{"compound": "tetragonal HfAu2", "space_group": "I4/mmm", "system": "at 6 GPa", "method": "SevenNet-l3i5 (machine-learned potential)", "volume [Å³/atom]": 18.1}
{"compound": "CsPbBr3", "space_group": "P4/mbm", "method": "DFT (PBEsol)", "volume [Å³/atom]": 39.2, "expt.": "CsPbBr3 (Pnma): volume 39.66 Å³/atom (293 K, diffraction)"}
{"compound": "rhombohedral HfTi3CrC5", "space_group": "R3m", "system": "-2.25% biaxial strain in the (0001) plane", "method": "PET-OMat-S (machine-learned potential)", "volume [Å³/atom]": 10.0}
{"compound": "cubic cadmium monoxide (CdO)", "space_group": "Fm-3m", "system": "+2% biaxial strain in the (001) plane", "method": "PET-OMat-S (machine-learned potential)", "volume [Å³/atom]": 13.9, "expt.": "unstrained CdO (Fm-3m): volume 12.94 Å³/atom (diffraction)"}
{"compound": "rhombohedral BaAl2TiO6", "space_group": "R32", "method": "hybrid DFT (HSE06)", "volume [Å³/atom]": 10.8}
{"compound": "SrMg2Au2Pb2", "space_group": "R-3m", "method": "PET-MAD-S 1.6 (machine-learned potential)", "volume [Å³/atom]": 24.9}
{"compound": "CCl4", "space_group": "C2/c", "method": "r²SCAN+rVV10+SOC", "volume [Å³/atom]": 24.2}
{"compound": "tetragonal Ti2TaVN2", "space_group": "P4mm", "system": "-0.5% biaxial strain in the (100) plane", "method": "DFT (r2SCAN)", "volume [Å³/atom]": 11.9}
{"compound": "monoclinic Pb6H18F2N2Pd", "space_group": "C2/m", "method": "r²SCAN+rVV10+SOC", "volume [Å³/atom]": 15.2}
{"compound": "zircon lutetium vanadate", "method": "MS-PBEl", "volume [Å³/atom]": 13.1, "expt.": "volume 12.80 Å³/atom (298 K, diffraction)"}
{"compound": "monoclinic V2Sn3Te10", "space_group": "C2/m", "method": "r²SCAN+D3(BJ)", "volume [Å³/atom]": 29.4}
{"compound": "Mo2RhCo", "space_group": "P4/mmm", "method": "vdW-DF-cx", "volume [Å³/atom]": 13.6}
{"compound": "triclinic In2SnGeTe4", "space_group": "P1", "method": "MACE-MPA-0 (machine-learned potential)", "volume [Å³/atom]": 30.5}
{"compound": "In5GaP4Sb2", "space_group": "Pmm2", "system": "-0.8% biaxial strain in the (010) plane", "method": "MACE-MPA-0 (machine-learned potential)", "volume [Å³/atom]": 28.2}
{"compound": "tetragonal ScMn2Sn2", "space_group": "I4/mmm", "method": "DFT (PBEsol)", "remark": "not the ground state", "volume [Å³/atom]": 18.7}
{"compound": "orthorhombic IrMoO5", "space_group": "Amm2", "system": "at 4 GPa", "method": "DFT (r2SCAN)", "volume [Å³/atom]": 12.8}
{"compound": "tetragonal Au2CdZn", "space_group": "P4/mmm", "system": "started as P4/mmm", "method": "MS1", "volume [Å³/atom]": 16.9}
{"compound": "monoclinic Sn2SSe3", "space_group": "Cm", "method": "r²SCAN+D3(BJ)", "volume [Å³/atom]": 32.1}
{"compound": "hexagonal Pt2In", "space_group": "P63/mmc", "system": "-2% biaxial strain in the (0001) plane", "method": "MACE-MPA-0 (machine-learned potential)", "volume [Å³/atom]": 16.8}
{"compound": "tetragonal Sr2TiRuO6", "space_group": "P4/mmm", "system": "P4/mmm order with 67% unlike pairs", "method": "PET-OMat-S (machine-learned potential)", "volume [Å³/atom]": 12.3}
{"compound": "trigonal GeSb4Se7", "space_group": "P-3m1", "system": "at 8 GPa", "method": "vdW-DF3-opt2", "volume [Å³/atom]": 22.9}
{"compound": "PbGeBr4", "space_group": "C2/m", "method": "SCAN+rVV10", "volume [Å³/atom]": 32.0}
{"compound": "monoclinic ScInN2", "space_group": "Cm", "method": "LAK", "volume [Å³/atom]": 12.4}
{"compound": "half-Heusler MgCuSb", "space_group": "F-43m", "system": "+3% biaxial strain in the (001) plane", "method": "DFT-LDA", "volume [Å³/atom]": 19.9, "expt.": "unstrained MgCuSb (F-43m): volume 19.55 Å³/atom (diffraction)"}
{"compound": "antiperovskite Sr3GeO", "space_group": "Pnma", "system": "-1.2% uniaxial strain along [010]", "method": "PET-OMat-S+D3(BJ) (machine-learned potential)", "volume [Å³/atom]": 25.3, "expt.": "unstrained Sr3GeO (Pnma): volume 25.73 Å³/atom (diffraction)"}
{"compound": "Hf3Zr2MnGaSb2", "space_group": "Amm2", "system": "spins ferromagnetic", "method": "hybrid DFT (HSE06)", "volume [Å³/atom]": 21.5}
{"compound": "tetragonal Pt2SeS", "space_group": "P4/mmm", "method": "DFT (PBEsol)", "volume [Å³/atom]": 16.6}
{"compound": "cubic ZrCu3S4", "space_group": "P-43m", "system": "-1% biaxial strain in the (001) plane", "method": "DFT (r2SCAN)", "volume [Å³/atom]": 21.0}
{"compound": "triclinic SrAg2GeS2Se2", "space_group": "P1", "system": "-2% biaxial strain in the (010) plane", "method": "DFT (PBEsol)", "volume [Å³/atom]": 23.0}
{"compound": "cubic CePd2In", "space_group": "Fm-3m", "method": "DFT (PBEsol)", "volume [Å³/atom]": 19.7, "expt.": "CePd2In (P63/mmc): volume 21.32 Å³/atom (diffraction)"}
{"compound": "bcc elemental iron", "space_group": "Im-3m", "method": "DFT (PBEsol)", "volume [Å³/atom]": 10.8, "expt.": "volume 11.73 Å³/atom (diffraction)"}
{"compound": "hexagonal Pt2GeSi2", "space_group": "P63/mmc", "method": "HSE03+SOC", "volume [Å³/atom]": 16.3}